DFT (PBE) run on La2BeSb2Te (#187), at 3 GPa finished: hole mass (harmonic mean over directions) = 0.421 m_e
PET-MAD-S 1.6 (machine-learned potential) run on rubidium thallium fluoride (RbTlF4) (#127) finished: lowest optical phonon at the zone centre (negative if imaginary) = -105.1 cm⁻¹
DFT (PBE) run on WMoN2 (P3m1), -4.5% biaxial strain in the (0001) plane finished: density of states within about 0.2 eV of the Fermi level = 0.379 states/eV per atom, energy relative to the unstrained cell = 107.3 meV/atom, mean in-plane stress, positive in tension = -40.18 GPa
GFN1-xTB (tight binding) run on ordered Si0.5Ge0.5C7 (#44), -1.5% biaxial strain in the (001) plane finished: volume = 7 Å³/atom
DFT (PBE) run on hafnium molybdenum nitride (HfMoN2) (#187), +2% biaxial strain in the (0001) plane finished: density of states within about 0.2 eV of the Fermi level = 0.656 states/eV per atom, energy relative to the unstrained cell = 12.52 meV/atom, mean in-plane stress, positive in tension = 9.327 GPa
PW91 run on ordered Zr0.5Hf0.5Si (#26) finished: density of states within about 0.2 eV of the Fermi level = 0.243 states/eV per atom
DFT (LDA) run on Ge2Ga2S5 (#164) finished: density of states within about 0.2 eV of the Fermi level = 0.129 states/eV per atom
rigid-ion Morse (force field) run on zinc-blende magnesium oxide finished: longitudinal speed of sound in a polycrystal = 7.645 km/s, transverse speed of sound in a polycrystal = 3.295 km/s, elastic Debye temperature = 482.4 K [experiment: MgO (Fm-3m): longitudinal speed of sound = 9.65 km/s (295 K, Voigt-Reuss-Hill average of measured elastic constants), Debye temperature = 946 K (calorimetric, low-temperature limit); MgO (rock salt, Fm-3m): transverse speed of sound = 6.051 km/s (298 K, Hill average from single-crystal constants, ultrasonic pulse)]
DFT (PBE) run on GaSc3N4 (Imma) finished: energy relative to the P4/mmm order = 0.572 meV/atom
DFT (r2SCAN) run on WTa3Se5Te3 (P3m1) (remark: doubtful: it includes the strain energy of another functional's geometry) finished: formation energy = -0.6 eV/atom
rSCAN run on AuGa (Cmmm) finished: density of states within about 0.2 eV of the Fermi level = 0.255 states/eV per atom
rSCAN run on zirconium tungsten titanium carbide (ZrW3TiC5) (#160) finished: density of states within about 0.2 eV of the Fermi level = 0.415 states/eV per atom
WC run on wurtzite aluminum arsenide finished: computed smallest direct gap = 1.698 eV [experiment: AlAs (F-43m): smallest direct gap = 2.9 eV (300 K)]
DFT (LDA) run on Pt3Se4Te2 (#156) finished: density of states within about 0.2 eV of the Fermi level = 0.325 states/eV per atom
rVV10 run on Ge2SSe (Amm2), at 1 GPa finished: computed band gap = 0.6 eV [experiment: Ge2SSe (alloy, Pnma) at ambient pressure: band gap = 1.28 eV (optical absorption)]
DFT (r2SCAN) run on magnesium cadmium zinc oxide (MgCd2Zn3O6) (#8) finished: formation energy = -1.7 eV/atom